DFT results

We ran r2SCAN on MnCoNiAl (P4mm, tetragonal) and found that its electronic DOS in a window of about ±0.2 eV centered on the Fermi energy is 0.347 states/eV per atom, its mean Fermi velocity ⟨v<sub>F</sub>⟩ is 4.567 10⁵ m/s, its near-E<sub>F</sub> spin polarization is 16.14 % and its maximum local spin moment is 3.456 Bohr magnetons.

When AuCrC2O6 (R-3) is calculated with WC, the maximum local spin moment is 2.718 Bohr magnetons.

We ran r2SCAN on NaAgSe (I4/mmm, tetragonal) and found that its directionally averaged hole effective mass (harmonic mean) is 0.963 m₀.

When a two-dimensional (2D) nanosheet of MnBi<sub>2</sub>S<sub>4</sub> is calculated with AM05, the maximum local spin moment is 4.462 Bohr magnetons.

We ran PBE on MgZnTi<sub>2</sub>O<sub>6</sub> (R3, rhombohedral) and found that its cell volume per atom is 10.6 Å^3/atom.

When CdSc<sub>2</sub>S<sub>4</sub> (C2, monoclinic) is calculated with LDA, the unit-cell parameter a is 7.839 Å, the unit-cell parameter b is 11.16 Å, the c lattice constant is 5.543 Å, the crystallographic density D<sub>x</sub> is 3.201 g/cc and the mean nearest-neighbour distance is 2.426 Å.

We ran PBEsol on Ta<sub>2</sub>NbC<sub>3</sub> (Immm, orthorhombic) and found that its heat of formation is -0.67 eV/atom.

In experiments on unstrained LiH (Fm-3m), the volume is 8.45 Å³/atom (diffraction). When LiH (lithium hydride) (Fm-3m, cubic) (under uniaxial strain of +1% in the [111] direction) is calculated with LDA, the cell volume per atom is 7.5 Å^3/atom.

When InBN<sub>2</sub> (P-4m2, tetragonal) is calculated with PET-OMat-S+D3(BJ) (machine-learned potential), the B<sub>0</sub> is 208 GPa.

We ran GLLB-SC on ScInBi<sub>2</sub>O<sub>6</sub> (R3, rhombohedral) (under +4.5% shear between [0001] and [11-20]) and found that its calculated bandgap energy is 5.09 eV.

We ran PBEsol on Pt<sub>4</sub>MgPb (P-6m2, hexagonal) (under 10 GPa pressure) and found that its electronic DOS in a window of about ±0.2 eV centered on the Fermi energy is 0.356 states/eV per atom.

When Na<sub>2</sub>InPb (F-43m, cubic) is calculated with PBE, the cell volume per atom is 28.7 Å^3/atom.

When Al<sub>4</sub>PAs<sub>2</sub>Sb (Pmm2, orthorhombic) (under uniaxial strain of +1.6% in the [100] direction) is calculated with PBE, the E<sub>strain</sub> is 1.876 meV per atom and the axial stress under uniaxial loading (tensile positive) is 1.550 GPa.

When RuCoPtCu (P4mm, tetragonal) is calculated with PBE (remark: doubtful: it includes the strain energy of another functional's geometry), the heat of formation is 0.11 eV/atom.

When Pb<sub>2</sub>BiNbO<sub>6</sub> (Amm2, orthorhombic) is calculated with HSE06@PBE, the calculated bandgap energy is 2.62 eV.

When TiVO<sub>3</sub> (R3c, rhombohedral) ((11-20) in-plane biaxial strain of -2.4%, no out-of-plane cell relaxation) is calculated with PBE, the maximum local spin moment is 1.392 Bohr magnetons and the half-trace of the in-plane stress tensor (compression negative) is -7.070 GPa.

When ScBN<sub>2</sub> (R3m, rhombohedral) is calculated with GW (G0W0 from PBE), the calculated minimum direct band gap is 3.664 eV.

We ran r2SCAN on ZrTiO4 (I-4m2) and found that its cell volume per atom is 12.9 Å^3/atom.

When Na2Li2AsBr (R3m, #160) is calculated with PET-MAD-S 1.6 (machine-learned potential), the heat of formation is -0.97 eV/atom.

When InAuO (P4<sub>2</sub>22, tetragonal) is calculated with r2SCAN, the heat of formation is -0.31 eV/atom.

When ZnGeN<sub>2</sub> (zinc germanium nitride) (P-6m2, hexagonal) is calculated with LDA, the lowest Γ-point phonon frequency excluding acoustic modes (imaginary reported as negative) is -220.8 1/cm.

We ran LDA on Pb2NbZrO6 (P4/mmm) (remark: doubtful: it includes the strain energy of another functional's geometry) and found that its heat of formation is -2.55 eV/atom.

When PbHgSeTe (R3m, rhombohedral) is calculated with LDA (remark: without LO-TO splitting), the top zone-centre optical mode is 136 1/cm.

When a two-dimensional (2D) nanosheet of Y<sub>2</sub>C<sub>2</sub>IBr (uniaxial strain of -3% in the sheet plane, transverse to the shortest primitive vector) is calculated with PBE, the in-plane strain perpendicular to the loading direction is 0.163 %.

Measurements on CoFe (Pm-3m) find a saturation moment per atom of 2.35 μB (CuZn type, 0 K, ordered state). We ran PBE on α′-CoFe and found that its total magnetic moment per atom is 2.28 μ_B/atom.

When SnSiO<sub>4</sub> (Ima2, orthorhombic) is calculated with MACE-MPA-0 (machine-learned potential), the lowest Γ-point phonon frequency excluding acoustic modes (imaginary reported as negative) is -124.2 1/cm.

When RuSi<sub>2</sub> (Fm-3m, cubic) (at the lattice parameters of NiSi<sub>2</sub>) is calculated with PBE (remark: without LO-TO splitting), the top zone-centre optical mode is 347 1/cm.

When Ge2BiSb3Te8 (C222) is calculated with PBE, the unit-cell parameter a is 8.678 Å, the unit-cell parameter b is 12.15 Å, the c lattice constant is 8.703 Å, the crystallographic density D<sub>x</sub> is 6.300 g/cc and the mean nearest-neighbour distance is 3.039 Å.

We ran PBEsol on Ti<sub>4</sub>CN<sub>3</sub> (R-3m, rhombohedral) (biaxially strained by +1.5% in the (0001) plane) and found that its out-of-plane strain ε<sub>⊥</sub> for the (0001) orientation is -0.936 %.

When Ca<sub>3</sub>Ga<sub>8</sub> (Immm, orthorhombic) is calculated with PET-OMat-S (machine-learned potential), the cell volume per atom is 22.2 Å^3/atom.

When Mg<sub>2</sub>Zn<sub>3</sub>S<sub>4</sub>Se (R3m, rhombohedral) is calculated with HSE06, the calculated bandgap energy is 2.92 eV.

We ran PBEsol on Pb2SSe (P4/nmm) (-2.4% uniaxial strain along [001]) and found that its axial stress under uniaxial loading (tensile positive) is -4.005 GPa.